Calculated properties

Within SCAN, Ag2 In1 Sb2 Sn1 (R3m, no. 160) is found to have an average DOS within approximately ±0.2 eV of the Fermi level of 0.387 states/eV per atom. Ge1 Mg2 Pt1 Sr1 (I4mm, no. 107) was studied in r²SCAN+SOC, where its average DOS within approximately ±0.2 eV of the Fermi level equals 0.394 states/eV per atom. Hf3 N4 Nb1 (Pmm2, no. 25) was studied in DFT (r2SCAN), where its average DOS within approximately ±0.2 eV of the Fermi level equals 0.585 states/eV per atom. Ca1 Co2 P2 (I4/mmm, no. 139) was studied in DFT (LDA), where its average DOS within approximately ±0.2 eV of the Fermi level equals 0.671 states/eV per atom, its electron spin polarization in an energy window around EF equals 7.32 % and its maximum spin magnetic moment on a single atom equals 0.478 Bohr magnetons. Measurements on it find an ordered moment of 0.32 μB (collapsed tetragonal, powder, for Co, neutron diffraction). Within OFR2, Nb4 Zr1 (R3̄m, no. 166) is found to have an average DOS within approximately ±0.2 eV of the Fermi level of 1.497 states/eV per atom. Within TM, Au1 Si1 Sr1 (I4̄m2, no. 119) is found to have an average DOS within approximately ±0.2 eV of the Fermi level of 0.542 states/eV per atom. Within DFT-PBEsol, Ca1 Pt2 Sr1 Zn1 (Imm2, no. 44) is found to have an average DOS within approximately ±0.2 eV of the Fermi level of 0.418 states/eV per atom, a G_VRH of 35.12 GPa, a polycrystalline Young's modulus (Hill) of 92.16 GPa, a Poisson's ratio from the Hill-averaged bulk and shear moduli of 0.312, a polycrystalline longitudinal sound velocity of 3.786 km/s and a transverse elastic wave velocity in the polycrystal of 1.979 km/s. Within DFT (r2SCAN), Co1 Ni2 Ru2 (Immm, no. 71) is found to have an average DOS within approximately ±0.2 eV of the Fermi level of 1.174 states/eV per atom, an electron spin polarization in an energy window around EF of 9.04 % and a maximum spin magnetic moment on a single atom of 1.565 Bohr magnetons. Within DFT (r2SCAN), Co1 Ru1 Si3 V1 (R3m, no. 160) (-2% (0001) biaxial strain) is found to have an average DOS within approximately ±0.2 eV of the Fermi level of 0.510 states/eV per atom, an energy difference ΔE with respect to the unstrained lattice of 11.63 meV/atom and a ⟨σ∥⟩ (tension positive) of -6.933 GPa. Mn3 Nb2 Si1 (R3̄m, no. 166) was studied in hybrid DFT (HSE06) (remark: doubtful: the cells may be in different spin or electronic states, so their differences needn't come from the stated change), where its average DOS within approximately ±0.2 eV of the Fermi level equals 0.429 states/eV per atom, its electron spin polarization in an energy window around EF equals 12.54 % and its maximum spin magnetic moment on a single atom equals 3.753 Bohr magnetons. Within hybrid DFT (HSE06), Sn2Si2CGe3 (Amm2) is found to have an average DOS within approximately ±0.2 eV of the Fermi level of 0.068 states/eV per atom, a G_VRH of 44.79 GPa, a polycrystalline Young's modulus (Hill) of 112.8 GPa, a Poisson's ratio from the Hill-averaged bulk and shear moduli of 0.260, a theoretical Vickers hardness (Hv, empirical model) of 6.764 GPa and a polycrystalline longitudinal sound velocity of 5.221 km/s. Cu3Sn4 (C2/m) (on the lattice of Au3Sn4) was studied in DFT (r2SCAN), where its average DOS within approximately ±0.2 eV of the Fermi level equals 0.466 states/eV per atom. S1 Sc2 (P4/nmm, no. 129) was studied in r²SCAN-L, where its average DOS within approximately ±0.2 eV of the Fermi level equals 0.772 states/eV per atom. Nb1 Ta2 W5 (Pmm2, no. 25) was studied in hybrid DFT (HSE06), where its average DOS within approximately ±0.2 eV of the Fermi level equals 0.611 states/eV per atom. Ge1 Hf1 Si3 Ti1 (C2, no. 5) was studied in r²SCAN-L, where its average DOS within approximately ±0.2 eV of the Fermi level equals 0.336 states/eV per atom. Al1 Pd1 Te4 (C2/m, no. 12) (-2.4% (001) biaxial strain) was studied in DFT (r2SCAN), where its average DOS within approximately ±0.2 eV of the Fermi level equals 0.438 states/eV per atom. C1 N3 Ti1 W3 (Pmm2, no. 25) was studied in DFT (r2SCAN), where its average DOS within approximately ±0.2 eV of the Fermi level equals 0.273 states/eV per atom. ZrNbAlC (P63mc) was studied in HSEsol+SOC, where its average DOS within approximately ±0.2 eV of the Fermi level equals 0.250 states/eV per atom. Within vdW-DF2, TaPt8 (I4/mmm) (-1.6% uniaxial strain along [100]) is found to have an average DOS within approximately ±0.2 eV of the Fermi level of 1.021 states/eV per atom, an energy difference ΔE with respect to the unstrained lattice of 2.271 meV/atom and a uniaxial stress (tension positive) of -2.593 GPa. Ge2 Mg1 Pt1 Sr1 (I4̄m2, no. 119) (ε_biax = +2.25% in the (001) plane, all other strains zero) was studied in r²SCAN+D3(BJ)-ATM, where its average DOS within approximately ±0.2 eV of the Fermi level equals 0.339 states/eV per atom, its energy difference ΔE with respect to the unstrained lattice equals 10.93 meV/atom and its ⟨σ∥⟩ (tension positive) equals 3.575 GPa. Al2 Ga1 Mo1 Sc2 (C2/m, no. 12) (sheared by +5.4% between the [010] and [100] axes) was studied in r²SCAN+SOC, where its average DOS within approximately ±0.2 eV of the Fermi level equals 0.702 states/eV per atom, its energy difference ΔE with respect to the unstrained lattice equals 13.81 meV/atom and its shear stress equals 4.590 GPa. Se1 Ti2 (P4/nmm, no. 129) (at the lattice parameters of Zr₂Se) was studied in vdW-DF3-opt1, where its average DOS within approximately ±0.2 eV of the Fermi level equals 0.658 states/eV per atom. Within DFT (LDA), S3 Se1 Te2 Zr3 (P31m, no. 157) is found to have an average DOS within approximately ±0.2 eV of the Fermi level of 0.201 states/eV per atom. Ru3Pd3Ge2Si (P-6) was studied in hybrid DFT (HSE06), where its average DOS within approximately ±0.2 eV of the Fermi level equals 0.715 states/eV per atom. ReRh2 (Cmcm) (-1% biaxial strain in the (010) plane) was studied in DFT (r2SCAN), where its average DOS within approximately ±0.2 eV of the Fermi level equals 0.589 states/eV per atom, its energy difference ΔE with respect to the unstrained lattice equals 5.953 meV/atom and its ⟨σ∥⟩ (tension positive) equals -7.056 GPa. Within DFT-PBEsol, Al1 Ga2 N2 P1 (P3m1, no. 156) is found to have an average DOS within approximately ±0.2 eV of the Fermi level of 0.075 states/eV per atom, a G_VRH of 63.31 GPa, a polycrystalline Young's modulus (Hill) of 163.2 GPa, a second-order elastic constant C11 of 213.7 GPa, a second-order elastic constant C12 of 82.82 GPa and a second-order elastic constant C13 of 70.88 GPa. Al3 Pd2 Sr1 (P6/mmm, no. 191) (at the lattice parameters of SrCu₂Al₃) was studied in DFT-PBEsol, where its average DOS within approximately ±0.2 eV of the Fermi level equals 0.608 states/eV per atom. Al1 Ir1 Zr1 (P6₃/mmc, no. 194) was studied in rev-vdW-DF2, where its average DOS within approximately ±0.2 eV of the Fermi level equals 0.446 states/eV per atom. Within DFT-PBEsol, Mg1 Pt2 Sc1 Y1 (I4̄m2, no. 119) (ε_biax = +1.5% in the (001) plane, all other strains zero) is found to have an average DOS within approximately ±0.2 eV of the Fermi level of 0.721 states/eV per atom, an energy difference ΔE with respect to the unstrained lattice of 5.810 meV/atom and a ⟨σ∥⟩ (tension positive) of 2.915 GPa. Ba1 Ge2 La1 Rh2 (P4mm, no. 99) was studied in BEEF-vdW, where its average DOS within approximately ±0.2 eV of the Fermi level equals 0.636 states/eV per atom. Al2 Ge1 Sn1 Sr3 (Imm2, no. 44) was studied in DFT-PBEsol, where its average DOS within approximately ±0.2 eV of the Fermi level equals 0.312 states/eV per atom, its G_VRH equals 28.88 GPa, its polycrystalline Young's modulus (Hill) equals 70.22 GPa, its Poisson's ratio from the Hill-averaged bulk and shear moduli equals 0.216, its polycrystalline longitudinal sound velocity equals 4.391 km/s and its transverse elastic wave velocity in the polycrystal equals 2.644 km/s. Within rMS-RPBEl, Pt1 Ti1 Zn1 (Cmcm, no. 63) is found to have an average DOS within approximately ±0.2 eV of the Fermi level of 0.455 states/eV per atom.